Computed values

compound & space group & case & method & remark & result & lab value \\
\hline
cubic HfRuIrGa & F$\bar{4}$3m & - & PBEsol & - & cell volume per atom 15 Å3/atom & - \\
tetragonal BaCdIn$_{3}$ & I$\bar{4}$m2 & -2% uniaxial strain parallel to [100] & r2SCAN & without LO-TO splitting & top zone-centre optical mode 158 1/cm & - \\
MgHfO3 & R-3 & - & PBEsol & - & cell volume per atom 11 Å3/atom & - \\
hexagonal HfS & P6$_{3}$/mmc & - & r2SCAN & - & a-axis lattice constant 3.331 Å; length of lattice vector c 7.059 Å; ρ 10.31 g/cc; mean nearest-neighbor separation 2.610 Å; average distance between S and its 6 nearest neighbours 2.610 Å & - \\
Zr6AgP2 & P-62m & - & PBEsol & without LO-TO splitting & top zone-centre optical mode 307 1/cm & - \\
chalcopyrite ZnGeAs$_{2}$ & - & biaxial ε$_{∥}$ = +1.2%, (001) plane & PET-OMAD-S (machine-learned potential) & without LO-TO splitting & top zone-centre optical mode 262 1/cm & unstrained ZnGeAs2 (I-42d): highest zone-centre phonon = 276 cm⁻¹ (room-temperature micro-Raman) \\
ZnCdN4F4 & C2/m & - & rVV10 & doubtful: the cell isn't fully relaxed & compression modulus 24 GPa & - \\
cubic Ir$_{7}$Zn & Fm$\bar{3}$m & - & PET-MAD-S 1.6 (machine-learned potential) & - & heat of formation 0.0 eV atom⁻¹ & - \\
orthorhombic Rb$_{3}$AuI$_{2}$ & Immm & - & vdW-DF2 & - & calculated minimum direct band gap 3.418 eV & - \\
RhCu & P4/nmm & - & PBEsol & - & basal-plane ρ$_{e}$-ph at 300 K 11.99 μΩ-cm; phonon-limited resistivity along the c axis at 300 K 14.55 μΩ-cm; e-ph coupling constant 0.275; electron mean free path (EMFP) at 300 K 7.407 nm & - \\
orthorhombic HfSe$_{2}$ & Pnma & - & PBEsol & - & a-axis lattice constant 7.192 Å; cell parameter along the b axis 3.862 Å; length of lattice vector c 8.613 Å; ρ 9.342 g/cc; mean nearest-neighbor separation 2.741 Å & HfSe2 (P-3m1): density = 7.46 g/cm³ \\
zircon-type LuVO4 & I41/amd & +2.4% biaxial strain in the (001) plane, other dimensions held & r2SCAN & - & lowest optical-branch frequency at the BZ center (negative for an imaginary mode) 99.16 1/cm & - \\
Mo3Pb & Pm-3n & on the lattice of Mo3Sn & LDA & - & density of states within about 0.2 eV of the Fermi energy 0.613 states/eV per atom & - \\
cubic Sr$_{6}$HfO$_{8}$ & Fm$\bar{3}$m & - & r2SCAN & - & calculated minimum direct band gap 4.136 eV & - \\
trigonal BaRhPO$_{6}$ & P312 & - & LDA & - & net spin moment 0.0 μ_B/atom & - \\
Zr2VSe3Te3 & P3m1 & - & PBEsol & doubtful: it includes the strain energy of another functional's geometry & heat of formation -0.9 eV atom⁻¹ & - \\
tetragonal Cu$_{2}$AlBS$_{4}$ & I$\bar{4}$ & (001) biaxial strain, ε$_{∥}$ = +1.6%, ε$_{⊥}$ = 0 & r2SCAN & without LO-TO splitting & top zone-centre optical mode 579 1/cm & - \\
hexagonal ZrPtIn & P6$_{3}$/mmc & - & r2SCAN & - & density of states within about 0.2 eV of the Fermi energy 0.433 states/eV per atom; polarization-averaged intraband plasma energy 4.789 eV; free-carrier plasma energy in the ab plane 4.073 eV; Drude ħω_p (c-axis component) 5.970 eV; ⟨ρλ⟩ (orientational average) 14.42 10⁻¹⁶ Ω m²; resistivity–mean free path product in the basal plane 19.27 10⁻¹⁶ Ω m² & - \\
tetragonal Ba$_{3}$Hf$_{2}$O$_{7}$ & I4/mmm & biaxial ε$_{∥}$ = +1.5%, (100) plane & GW (G0W0@r²SCAN) & - & calculated minimum direct band gap 5.135 eV & - \\
hexagonal MnFe$_{3}$ & P6$_{3}$/mmc & - & HSE06 & - & net spin moment 3.4 μ_B/atom & - \\
CdZr2Au3 & P4/mmm & - & r2SCAN & - & density of states within about 0.2 eV of the Fermi energy 0.706 states/eV per atom; polarization-averaged intraband plasma energy 5.610 eV; free-carrier plasma energy in the ab plane 6.244 eV; ⟨ρλ⟩ (orientational average) 9.855 10⁻¹⁶ Ω m²; resistivity–mean free path product in the basal plane 7.663 10⁻¹⁶ Ω m²; out-of-plane (c-axis) ρλ product 23.02 10⁻¹⁶ Ω m² & - \\
rhombohedral ordered AlSe$_{0.5}$S$_{0.5}$ & R3m & - & GAM & - & average high-frequency dielectric constant 5.849; long-wavelength refractive index n$_{∞}$ averaged over polarisation directions 2.418; n$_{e}$ − n$_{o}$ -0.352 & - \\
monoclinic Ca$_{2}$Pt$_{2}$Ga & C2/m & - & r2SCAN & - & cell volume per atom 21 Å3/atom & - \\
ZrAuGe2 & P4/nmm & - & PBEsol & - & lowest optical-branch frequency at the BZ center (negative for an imaginary mode) 30.02 1/cm & - \\
hexagonal CuAlS$_{2}$ & P6$_{3}$/mmc & +1.2% uniaxial strain parallel to [11$\bar{2}$0] & GAM & doubtful: the result may have an error that comes from the set-up or the analysis & static dielectric constant 11 & unstrained CuAlS2 (I-42d): static permittivity = 7 \\
tetragonal Mg$_{3}$Sc$_{2}$Fe & P4/mmm & - & r2SCAN & without LO-TO splitting & top zone-centre optical mode 294 1/cm & - \\
tetragonal MnIn$_{2}$ & P4/mmm & - & r2SCAN & - & a-axis lattice constant 4.757 Å; length of lattice vector c 3.012 Å; ρ 6.933 g/cc; mean nearest-neighbor separation 2.815 Å; average distance between In and its 10 nearest neighbours 3.074 Å & - \\
ZrIrSb & F-43m & - & r2SCAN & - & heat of formation -1.1 eV atom⁻¹ & - \\
Ba3V2O8 & R-3m & - & HSE06+BSE & doubtful: the result may have an error that comes from the set-up or the analysis & photon energy of the first optically allowed exciton resonance 4.024 eV & - \\
orthorhombic Sr$_{5}$CaGeO$_{8}$ & Immm & - & SevenNet-0+D3(BJ) (machine-learned potential) & - & arithmetic mean of the Voigt and Reuss shear moduli 54.50 GPa; aggregate Young's modulus Y (VRH) 137.2 GPa; maximum phonon frequency at Γ (simulation cell) 487.0 1/cm; formation energy referenced to the Fm$\bar{3}$m phases of Ca$_{6}$GeO$_{8}$ and Sr$_{6}$GeO$_{8}$ 12.17 meV atom⁻¹; ν$_{VRH}$ 0.259; speed of sound (longitudinal, polycrystalline) 6.016 km/s & - \\
In7AlP8 & F-43m & - & PET-MAD-S 1.6+D3(BJ) (machine-learned potential) & without LO-TO splitting & top zone-centre optical mode 379 1/cm & - \\
tetragonal AgY$_{4}$Ga$_{3}$ & P4/mmm & - & MS2 & - & density of states within about 0.2 eV of the Fermi energy 0.558 states/eV per atom & - \\